Computed values

Q: What does AM05 give for cubic lead zirconate (#221)?
A: The mean atomic volume is 14.2 A^3/atom.
When PbZrO3 (Pbam) is measured, the volume is 14.27 Å³/atom (100 K, diffraction).

Task: estimate the DFT (LDA) result for tetragonal SiO2 (silica) (#141).
Answer: mean atomic volume 8.5 A^3/atom
Experiment gives SiO2 (P3221) a volume of 12.56 Å³/atom (298 K, diffraction).

Task: estimate the MEAM (force field) result for monoclinic Pt7Ni (#10) (-1% biaxial strain parallel to (001)).
Answer: mean atomic volume 14.5 A^3/atom

Q: What does DFT-PBE give for rhombohedral Y2ScInN4 (#160) (-1.2% biaxial strain parallel to (0001))?
A: The mean atomic volume is 13.3 A^3/atom.